DFT results

- KNaMnCl6 [C2], spins up-up-down: PBE0 (remark: doubtful: differences from other cells or methods may come from unequal k-meshes, smearings or other settings) calculated band gap 3.19 eV
- SiH3Cl [Cmc21]: rVV10 calculated band gap 5.08 eV
- Al5 Ru2 Ti1 [Pmmm]: HSE06 hybrid DFT elastic Debye temperature 507.6 K
- Pt8 S7 Se1 [P1], uniaxial strain ε = +0.8% along [010]: r2SCAN meta-GGA energy relative to the unstrained cell 0.468 meV/atom, uniaxial stress, positive in tension 1.108 GPa
- MoIrNi [P21/m]: SevenNet-l3i5 (machine-learned potential) (remark: doubtful: it relaxed to a cell whose proportions differ from the given one's by over 8%) formation energy -0.22 eV/atom
- C₆H₆Br₂N₂O [P1̄]: r2SCAN+D3(BJ)-ATM (remark: doubtful) electron effective mass 5.32 m_e
- palmierite-type Ba₃Nb₂O₈, ε_biax = -1% in the (0001) plane: HSE06+BSE binding energy of the lowest direct exciton 1.239 eV, energy of the lowest bright exciton 5.122 eV, refractive index at 589 nm with excitons 2.001
- MnCu14Sn [P4/mmm]: r2SCAN meta-GGA density of states within about 0.4 eV of the Fermi level 0.305 states/eV per atom, spin polarisation near the Fermi level -6.50 %, largest spin moment on one atom 4.127 μB
- Li2 Mo1 S4 [Fd3̄m]: GW (G0W0 from HSE06) calculated band gap 2.12 eV
- As1 Li1 Mn1 [P4/nmm], ε_biax = +1% in the (100) plane: DFT (PBEsol) largest spin moment on one atom 3.462 μB, energy relative to the unstrained cell 1.021 meV/atom, mean in-plane stress, positive in tension 1.078 GPa [experiment: As1 Li1 Mn1 (P4/nmm): ordered moment = 3.72 μB (for Mn, at 1.6 K, by neutron diffraction, on a powder)]
- Ni1 Pt1 Ta6 [Pm3̄]: DFT (PBEsol) density of states within about 0.2 eV of the Fermi level 1.005 states/eV per atom
- cadmium titanate [Pnma], uniaxial strain ε = +1.6% along [001]: DFT (PBEsol) median energy of the optical transitions 4.635 eV, energy relative to the unstrained cell 1.948 meV/atom, uniaxial stress, positive in tension 3.772 GPa
- monoclinic aluminum niobate: GW (G0W0 from HSE06) calculated smallest direct gap 6.482 eV
- C1 Fe1 Si1 [C2/m], in the ferromagnetic phase: r2SCAN meta-GGA magnetic moment 0.25 μB/atom
- Pb3 Se5 Sn3 Te1 [P3m1]: MACE-MPA-0 (machine-learned potential) volume 29.8 Å³/atom
- C₅H₉Br₄Hg₂NO₂ [P1]: GAM (remark: doubtful: it includes the strain energy of another functional's geometry) formation energy -0.45 eV/atom